PET-MAD-S 1.6+D3(BJ) (machine-learned potential) gives Ga5P2As2Sb (No. 160) a volume of 22.5 Å³ per atom.
PBE predicts that HfCrCuSe4 (No. 10) (remark: doubtful: it includes the strain energy of another functional's geometry) has a formation energy of -0.73 eV per atom.
LDA gives Nb2LiKO6 (No. 146) a volume of 14.3 Å³ per atom.
PBEsol gives manganese ditelluride (No. 205) a density of states within about 0.4 eV of the Fermi level of 0.893 states/eV per atom, a spin polarisation near the Fermi level of -75.38 % and a largest spin moment on one atom of 1.216 μB. In experiments on it, the ordered moment is 4.28 μB (for Mn, at 4 K).
LDA predicts that AlGa2N3 (No. 36) (-1.6% (001) biaxial strain) has a hole mass (harmonic mean over directions) of 0.595 m_e.
r2SCANh predicts that TiCu2Cs2Se4 (No. 132) (P = 1 GPa) has a calculated band gap of 2.15 eV.
PBEsol predicts that SnPbSi6 (R3m) (on the lattice of SnGeSi6) (remark: without LO-TO splitting) has a highest zone-center phonon frequency of 488 cm⁻¹.
LDA predicts that InB2N3 (No. 187) (remark: doubtful: it includes the strain energy of another functional's geometry) has a formation energy of 0.83 eV per atom.
LDA gives rock-salt iron(II) oxide (+2% (001) biaxial strain) a net magnetic moment of 1.89 μB per atom.
TASK gives magnesium metasilicate (No. 8) (remark: doubtful) a hole mass (harmonic mean over directions) of 1.738 m_e.
PET-OMat-S (machine-learned potential) gives NbMg14Ca (No. 187) (+1.6% (0001) biaxial strain) an energy relative to the unstrained cell of 3.073 meV/atom and a mean in-plane stress, positive in tension of 1.286 GPa.
LDA predicts that AlGaIn3As5 (No. 160) has a formation energy of -0.28 eV per atom.
SevenNet-0+D3(BJ) (machine-learned potential) predicts that WMoS4 (P-6m2) has a volume of 17.2 Å³ per atom.
GLLB-SC gives lead titanate (No. 38) a calculated smallest direct gap of 4.034 eV.
PBEsol predicts that lead zirconate (No. 99) (-2% (001) biaxial strain) has a lattice constant a of 4.035 Å, a lattice constant c of 4.370 Å, a density of 8.086 g/cm³, a mean distance to the nearest neighbour of 2.115 Å, a shortest distance from Zr to its first shell of neighbours of 1.965 Å and a longest distance from Zr to its first shell of neighbours of 2.404 Å. Experimentally, unstrained PbZrO3 (Pbam) has a density of 8.3 g/cm³.
PET-OMAD-S (machine-learned potential) predicts that Sn3TeSe3S2 (No. 146) has an elastic constant C44 of 8.03 GPa, a Poisson's ratio (Hill average) of 0.240, a longitudinal speed of sound in a polycrystal of 2.876 km/s, a transverse speed of sound in a polycrystal of 1.681 km/s and an elastic Debye temperature of 187.5 K.
PBE predicts that InGaNBi (P3m1) has a density of states within about 0.2 eV of the Fermi level of 0.205 states/eV per atom and a mean Fermi velocity of 9.399 10⁵ m/s.
PBEsol gives Mn2Nb2TaSc (No. 44) (-3% (001) biaxial strain) a lattice constant a of 4.942 Å, a lattice constant b of 5.222 Å, a lattice constant c of 7.222 Å, a density of 9.294 g/cm³, a mean distance to the nearest neighbour of 2.647 Å and a shortest distance from Nb to its first shell of neighbours of 2.546 Å.
r²SCAN predicts that MnSbSe2I (No. 12) (ferromagnetic (001) sheets with alternating magnetization) (remark: doubtful: it includes the strain energy of another functional's geometry) has an energy relative to the ferromagnetic start of -17.97 meV per Mn atom.
optB86b-vdW predicts that BiSn2ScO6 (No. 44) has a calculated band gap of 0.29 eV.
mBJ gives La2ScAlO6 (P4/mmm) (at 4 GPa) a calculated band gap of 3.52 eV.
r²SCAN predicts that GeSiCSn (No. 25) has a density of states within about 0.2 eV of the Fermi level of 0.273 states/eV per atom and a mean Fermi velocity of 8.508 10⁵ m/s.
PET-OMat-S (machine-learned potential) gives Hg2CdTe3 (No. 5) a formation energy of -0.20 eV per atom.
Stillinger-Weber (force field) gives ordered ZnS0.5Se0.5 (No. 156) (+1.5% (0001) biaxial strain) a volume of 21.8 Å³ per atom.